DFT results

## CaIn3 (space group Pm-3m)
PBEsol results
Drude plasma energy ħω_p averaged over directions: 7.266 eV
orientationally averaged ρλ figure of merit: 9.986 10⁻¹⁶ Ω m²
ν_H: 0.256
polycrystalline longitudinal sound velocity: 3.469 km s⁻¹
isotropic aggregate V_S: 1.986 km s⁻¹
Debye temperature derived from elastic moduli: 225.0 K

## ScTaAg8 (space group P4/m)
HSE06 results
bulk elastic modulus: 108 GPa

## Sr2CaTe3 (space group P-3m1)
SOGGA results
remark: without LO-TO splitting
top zone-centre optical mode: 200 cm⁻¹

## Mn2Ru4Al3In3 (space group I4/mmm), same cell size and shape as Mn2Fe4Al3In3
PBEsol results
remark: doubtful: two programs disagree under PBEsol
magnetization M: 0.44 Bohr magnetons per atom

## EuGe2-type CaSi2 (space group P-3m1)
PET-OMAD-S (machine-learned potential) results
arithmetic mean of the Voigt and Reuss shear moduli: 26.81 GPa
Young's modulus (Voigt–Reuss–Hill average): 69.61 GPa
elastic tensor component C11: 121.7 GPa
elastic tensor component C12: 59.27 GPa
elastic tensor component C13: 39.45 GPa
elastic tensor component C33: 54.63 GPa

## Sn2Pt2S7Te (space group Cm), sheared by +1.8% between the [001] and [010] axes
SCAN+rVV10 results
calculated band gap E_g: 0.71 eV

## LuRu2P2 (space group I4/mmm)
r²SCAN results
remark: without LO-TO splitting
top zone-centre optical mode: 463 cm⁻¹

## PoAlGaS4 (space group I-4)
r²SCAN results
cell volume per atom: 24.8 Å³/atom

## Zn2SnGeN4 (space group I-4)
PBEsol results
bulk elastic modulus: 163 GPa

## Mg2RuGa (space group P6_3/mmc)
PBEsol results
remark: without LO-TO splitting
top zone-centre optical mode: 310 cm⁻¹

## CaPbF6 (space group Fm-3m), pressurized to 2 GPa
r²SCAN results
remark: without LO-TO splitting
top zone-centre optical mode: 607 cm⁻¹

## AgHg2GaTe4 (space group I-42m)
BEEF-vdW results
ΔE_f: -0.16 eV/atom

## PbTi2SnO6 (space group Amm2)
r²SCAN results
calculated band gap E_g: 1.59 eV

## Ca6Mg2CuAg3 (space group I4mm)
r2SCAN+SOC results
cell volume per atom: 26.6 Å³/atom

## Hf2Si3Ge5 (space group R3m)
HSE06 results
remark: doubtful: it includes the strain energy of another functional's geometry
ΔE_f: 0.27 eV/atom

## Pd2Ni2GeSi (space group P4mm)
optPBE-vdW results
cell volume per atom: 13.6 Å³/atom

## Al3N2P (space group P3m1), sheared by +1.5% between the [0001] and [11-20] axes
SevenNet-0 (machine-learned potential) results
lowest zone-center optical phonon frequency (negative if imaginary): 60.10 cm⁻¹

## Bi4O7 (space group P-1)
r2SCAN+D3(BJ) results
average electronic part of the relative permittivity: 6.094
mean long-wavelength refractive index: 2.469

## kesterite-type Cu2MgSnS4
CHGNet 0.3.0 (machine-learned potential) results
cell volume per atom: 21.0 Å³/atom

## Zr3Pt2 (space group P-3m1)
PET-MAD-S 1.6 (machine-learned potential) results
remark: doubtful: it relaxed to a cell whose proportions differ from the given one's by over 8%
elastic tensor component C44: 11.67 GPa
ν_H: 0.453

## Au3In (space group I4/mmm)
PBEsol results
DOS near E_F (about ±0.2 eV): 0.306 states/eV per atom

## Ga2BNSb2 (space group Imm2)
HSE06 results
DOS near E_F (about ±0.2 eV): 0.323 states/eV per atom

## TaTi2C3 (space group P-6m2)
HSE06 results
DOS near E_F (about ±0.4 eV): 0.335 states/eV per atom

## Au3NbS3Te (space group R3m)
HSE06 results
ΔE_f: -0.42 eV/atom

## SnSTe (space group C2/m), -1.6% isotropic strain within the (100) plane
rev-vdW-DF2 results
cell volume per atom: 29.2 Å³/atom

## PdCuS2 (space group Pmna)
r2SCAN+SOC results
ΔE_f: -0.37 eV/atom

## ZrAgAl (space group Amm2)
HSE06 results
cell volume per atom: 18.7 Å³/atom

## Ba4Te3O (space group Pm-3m)
r²SCAN results
lowest zone-center optical phonon frequency (negative if imaginary): -161.7 cm⁻¹
refractive index difference n_e − n_o: 0.000

## Au2CaSiS4 (space group Pmn2_1)
DD-PBE0+SOC results
calculated band gap E_g: 2.92 eV

## CsKS (space group F-43m)
PBEsol+D3 results
remark: doubtful
hole effective mass m_h* harmonically averaged over directions: 2.236 m0

## Sr2Hf3O8 (space group C2/m)
LDA results
calculated minimum direct energy gap: 4.419 eV

## zinc-blende GaN (space group F-43m), -3% [111] uniaxial strain
WC results
cell volume per atom: 11.6 Å³/atom
lab value: unstrained GaN (P63mc): volume = 11.52 Å³/atom (diffraction)